Within optB88-vdW, tetragonal W2NbSb (No. 131) (remark: doubtful: it includes the strain energy of another functional's geometry) is found to have an E_f of 0.37 eV atom⁻¹.
InAl3As3P (P3m1) was studied in LAK, where its E_f equals -0.54 eV atom⁻¹.
Within MACE-MPA-0 (machine-learned potential), orthorhombic La2O2S (No. 58) (remark: doubtful) is found to have an E_f of -3.21 eV atom⁻¹. Measurements on La2O2S (P-3m1) find a formation enthalpy of -1724 kJ/mol (powder, average of compiled experimental values).
Within MACE-MPA-0 (machine-learned potential), cubic K2TiTeO6 (No. 225) is found to have an E_f of -2.02 eV atom⁻¹.
tetragonal CaZnGeS4 (No. 82) was studied in HSE06 hybrid DFT, where its E_f equals -1.05 eV atom⁻¹.
Within mBEEF, orthorhombic ZrSi3CGe3 (No. 38) (remark: doubtful: the cell isn't fully relaxed) is found to have an E_f of 0.24 eV atom⁻¹.
HfTiMoCo (P4mm) was studied in MACE-MPA-0 (machine-learned potential), where its E_f equals -0.24 eV atom⁻¹.
cubic CuNiP (No. 216) was studied in WC, where its E_f equals -0.21 eV atom⁻¹.